Computed values

Within r2SCAN, Co1 Fe1 O3 [R3c, No. 161] is found to have a largest local spin magnetic moment μ_spin of 3.829 Bohr magnetons.

Within PBEsol, Al1 Cu1 I4 [I-4, No. 82] is found to have an incompressibility of 9 GPa.

Ir1 Pt3 [Pmmm, No. 47] was studied in PBEsol, where its formation energy equals 0.06 eV atom⁻¹.

C1 Se2 Ta2 [R-3m, No. 166] was studied in r²SCAN+D3(BJ), where its atomic volume equals 17.3 A^3/atom.

Cd2 Hg1 S2 Te1 [P3m1, No. 156] was studied in PET-OMAD-S (machine-learned potential) (remark: without LO-TO splitting), where its highest-frequency Γ mode without LO–TO splitting equals 286 cm⁻¹.

Au1 Cu7 [Fm-3m, No. 225] was studied in PBEsol, where its Voigt-Reuss-Hill Poisson ratio ν_VRH equals 0.346, its v_L (polycrystal) equals 4.736 km s⁻¹, its v_t (polycrystal) equals 2.300 km s⁻¹ and its Debye temperature Θ_D from the average sound velocity equals 334.7 K.

Within PBEsol, Ga2 In1 P3 [I-4m2, No. 119] (+2.4% biaxial strain in the (001) plane) is found to have a frequency of the lowest Γ-point optical mode (negative values denote imaginary frequencies) of 74.41 cm⁻¹, a direction-averaged lattice contribution to the thermal conductivity at room temperature of 41.89 W/(m·K), a 300 K lattice thermal conductivity (LTC) transverse to the c axis of 48.10 W/(m·K) and an orientation-averaged phonon thermal conductivity at room temperature for isotopically pure material of 43.52 W/(m·K).

Al1 Ta2 Zr3 [Cmmm, No. 65] was studied in HSE06, where its formation energy equals -0.05 eV atom⁻¹.

CsSnCl3 [I4/mcm] was studied in PBEsol, where its hole effective mass (harmonic mean over directions) equals 0.101 mₑ.

Within r2SCAN, LaAgSi [I41md] is found to have a frequency of the lowest Γ-point optical mode (negative values denote imaginary frequencies) of 70.41 cm⁻¹.

Within PBEsol, zircon-type lutetium orthovanadate is found to have an atomic volume of 12.7 A^3/atom. Measurements on LuVO4 (I41/amd) find a volume of 12.80 Å³/atom (298 K, diffraction).

Within BLYP, Ge3Sn3C2 [Cm] is found to have a density of electronic states g(E) within roughly 0.2 eV on either side of the Fermi level of 0.126 states/eV per atom.

Ca6 S3 Se1 Te2 [C2, No. 5] (on the lattice of Sr6Te2S3Se) was studied in HSE06, where its calculated band gap E_g equals 3.01 eV.

Within HSE06, Ta2Si [I4/mcm] (-1.5% biaxial strain in the (001) plane) is found to have a density of electronic states g(E) within roughly 0.2 eV on either side of the Fermi level of 0.386 states/eV per atom and a mean biaxial stress (tension positive) of -5.634 GPa.

Ag1 La1 Ni1 Zn1 [R3m, No. 160] was studied in PBEsol, where its elastic stiffness coefficient c13 equals 60.39 GPa, its elastic stiffness coefficient c33 equals 101.8 GPa, its elastic stiffness coefficient c44 equals 25.80 GPa, its Voigt-Reuss-Hill Poisson ratio ν_VRH equals 0.350, its v_L (polycrystal) equals 3.873 km s⁻¹ and its v_t (polycrystal) equals 1.861 km s⁻¹.

Within PBEsol, Sc6Ir3Cu2Ag [Immm] is found to have a v_L (polycrystal) of 4.692 km s⁻¹, a v_t (polycrystal) of 2.245 km s⁻¹ and a Debye temperature Θ_D from the average sound velocity of 293.8 K.

Within rVV10, S1 Se3 Sn1 Zr1 [P3m1, No. 156] (at 1.5 GPa) (remark: without LO-TO splitting) is found to have a highest-frequency Γ mode without LO–TO splitting of 291 cm⁻¹.

Within HSEsol, Sc2ZnAg [Fm-3m] is found to have a calculated band gap E_g of 0.00 eV.

Al1 N1 Si1 Ti1 [P63mc, No. 186] was studied in PBEsol+SOC, where its density of electronic states g(E) within roughly 0.2 eV on either side of the Fermi level equals 0.601 states/eV per atom.

Within r2SCAN, In3 O6 Y1 [R3, No. 146] is found to have a static dielectric constant κ of 12.9.

Within LDA, CaAl2Si2O8 [P-3] is found to have an ε_∞ (isotropic average) of 2.669, an orientationally averaged refractive index in the long-wavelength limit of 1.634 and a refractive index difference n_e − n_o of 0.009. Experimentally, CaAl2Si2O8 (anorthite, P-1) has a refractive index of 1.585 (average) and a size of the birefringence of 0.013 (at 589 nm, approximate value).

Within PET-OMat-S (machine-learned potential), Bi1 Rb1 Zn1 [P-6m2, No. 187] is found to have a VRH shear modulus G of 11.85 GPa, a Young's modulus E in the Hill approximation of 29.14 GPa, an elastic stiffness coefficient c11 of 52.46 GPa, an elastic stiffness coefficient c12 of 14.07 GPa, an elastic stiffness coefficient c13 of 3.79 GPa and an elastic stiffness coefficient c33 of 26.09 GPa.

Mo2Ru3Al [P4/mmm] was studied in MS2, where its formation energy equals -0.18 eV atom⁻¹.

Within SCAN, RuGaGe [F-43m] is found to have a density of electronic states g(E) within roughly 0.2 eV on either side of the Fermi level of 0.526 states/eV per atom and a mean carrier speed at the Fermi energy of 7.430 10⁵ m/s.